Simulation summary

Pd2NiIn4 (R-3m) / r2SCAN meta-GGA / calculated density: 8.576 g cm⁻³ / ⟨d$_{NN}$⟩: 2.656 angstrom / unit cell dimension a: 4.149 angstrom / unit-cell edge length c: 28.48 angstrom / average distance from the In site to its first coordination shell: 2.807 angstrom
Co$_6$NbV (P$\bar{6}$m2) / DFT (PBEsol) / calculated density: 9.410 g cm⁻³ / ⟨d$_{NN}$⟩: 2.435 angstrom / unit cell dimension a: 5.017 angstrom / unit-cell edge length c: 4.027 angstrom / Co-site bond length averaged over the 12 nearest neighbours: 2.490 angstrom
Ca3PtCu (P21/m) / r2SCAN meta-GGA / calculated density: 4.971 g cm⁻³ / ⟨d$_{NN}$⟩: 2.854 angstrom / unit cell dimension a: 7.845 angstrom / unit-cell edge length b: 4.245 angstrom / unit-cell edge length c: 8.175 angstrom / lattice angle β of the conventional cell: 111.6 °
O (oxygen) (C2/c) / rVV10 / calculated density: 2.071 g cm⁻³ / ⟨d$_{NN}$⟩: 1.227 angstrom / unit cell dimension a: 5.338 angstrom / unit-cell edge length b: 9.555 angstrom / unit-cell edge length c: 4.297 angstrom / lattice angle β of the conventional cell: 110.6 ° [observed: O2 (solid): density 1.512 g/cm³ (30 K)]
Ga$_2$MgS$_2$Se$_2$ (C2) / r2SCAN meta-GGA / calculated density: 3.881 g cm⁻³ / ⟨d$_{NN}$⟩: 2.354 angstrom / unit cell dimension a: 12.70 angstrom / unit-cell edge length b: 5.303 angstrom / unit-cell edge length c: 5.363 angstrom / lattice angle β of the conventional cell: 113.9 °
CrN$_4$RuW$_2$ (P3m1) / r2SCAN meta-GGA / calculated density: 12.41 g cm⁻³ / ⟨d$_{NN}$⟩: 2.092 angstrom / unit cell dimension a: 2.815 angstrom / unit-cell edge length c: 11.24 angstrom / W-site bond length averaged over the 6 nearest neighbours: 2.159 angstrom
Sc5Pt4Hg (P4/mmm) / r2SCAN meta-GGA / calculated density: 10.84 g cm⁻³ / ⟨d$_{NN}$⟩: 2.866 angstrom / unit cell dimension a: 3.380 angstrom / unit-cell edge length c: 16.16 angstrom / Hg-site bond length averaged over the 14 nearest neighbours: 3.177 angstrom
GaNiTa (P$\bar{6}$2m) / r2SCAN meta-GGA / calculated density: 12.18 g cm⁻³ / ⟨d$_{NN}$⟩: 2.465 angstrom / unit cell dimension a: 6.292 angstrom / unit-cell edge length c: 3.692 angstrom / Ta-site bond length averaged over the 11 nearest neighbours: 2.771 angstrom
AuBr$_2$Li (R$\bar{3}$m) / HSE06 hybrid DFT / calculated density: 5.492 g cm⁻³ / ⟨d$_{NN}$⟩: 2.492 angstrom / unit cell dimension a: 4.083 angstrom / unit-cell edge length c: 22.85 angstrom / average distance from the Br site to its first coordination shell: 2.410 angstrom
AuPF6 (F-43m) / DFT (PBEsol) / calculated density: 4.930 g cm⁻³ / ⟨d$_{NN}$⟩: 1.773 angstrom / unit cell dimension a: 7.723 angstrom / shortest Au–X distance (X any atom): 2.747 angstrom
C$_2$Ge$_2$HfSi$_3$ (P$\bar{4}$m2) / r2SCAN meta-GGA / calculated density: 5.929 g cm⁻³ / ⟨d$_{NN}$⟩: 2.130 angstrom / unit cell dimension a: 3.098 angstrom / unit-cell edge length c: 12.61 angstrom / Hf-site bond length averaged over the 4 nearest neighbours: 2.762 angstrom
W2CoNi4Cu (P4/mmm) / r2SCAN meta-GGA / calculated density: 12.70 g cm⁻³ / ⟨d$_{NN}$⟩: 2.553 angstrom / unit cell dimension a: 3.615 angstrom / unit-cell edge length c: 7.251 angstrom / Ni-site bond length averaged over the 12 nearest neighbours: 2.559 angstrom
AlScSi$_2$ (P$\bar{3}$m1) / DFT (PBEsol) / calculated density: 3.055 g cm⁻³ / ⟨d$_{NN}$⟩: 2.516 angstrom / unit cell dimension a: 4.060 angstrom / unit-cell edge length c: 9.755 angstrom / Sc-site bond length averaged over the 12 nearest neighbours: 2.962 angstrom
KNdSe$_2$ (R$\bar{3}$m) / DFT (PBEsol) / calculated density: 4.733 g cm⁻³ / ⟨d$_{NN}$⟩: 3.024 angstrom / unit cell dimension a: 4.292 angstrom / unit-cell edge length c: 22.52 angstrom / Nd-site bond length averaged over the 6 nearest neighbours: 2.931 angstrom [observed: a = 4.313 Å (single crystal, 300 K, single-crystal X-ray diffraction)]
ZnSe (zinc monoselenide) (P6$_3$mc) / HSE06 hybrid DFT / calculated density: 5.174 g cm⁻³ / ⟨d$_{NN}$⟩: 2.468 angstrom / unit cell dimension a: 4.030 angstrom / unit-cell edge length c: 32.94 angstrom / Se-site bond length averaged over the 4 nearest neighbours: 2.469 angstrom [observed: ZnSe (sphalerite, F-43m): density 5.264 g/cm³]
corundum-type Mg$_4$O$_9$Ta$_2$ (P$\bar{3}$c1), P-3c1 order with 67% unlike pairs / DFT (PBEsol) / calculated density: 6.140 g cm⁻³ / ⟨d$_{NN}$⟩: 1.984 angstrom / unit cell dimension a: 5.187 angstrom / unit-cell edge length c: 14.00 angstrom [observed: Mg4O9Ta2 (P-3c1): a = 5.161, c = 14.043 Å]